DFT results

r²SCAN+rVV10 gives C18H12 in P2_1/c a volume of 9.5 Å3/atom. In the lab, it shows a volume of 10.26 Å³/atom (295 K, diffraction).
r2SCAN meta-GGA gives Y3Fe7Ni2 in R-3m an E_f of -0.05 eV per atom.
HSE06 hybrid DFT gives Tl3Bi3PuS8 in R-3m a calculated lowest direct bandgap of 1.17 eV.
r²SCAN+rVV10 predicts that AgOsCl2F6 in Cmmm has an EFG Vzz (Ag) of -4.38 ×10²¹ V/m², a (Vxx − Vyy)/Vzz at the Ag site of 0.94, an EFG Vzz (Cl) of 56.0 ×10²¹ V/m², a (Vxx − Vyy)/Vzz at the Cl site of 0.08, a size of the Cl NMR quadrupolar coupling CQ of 111 MHz and a highest-frequency Cl NQR line of 55.4 MHz.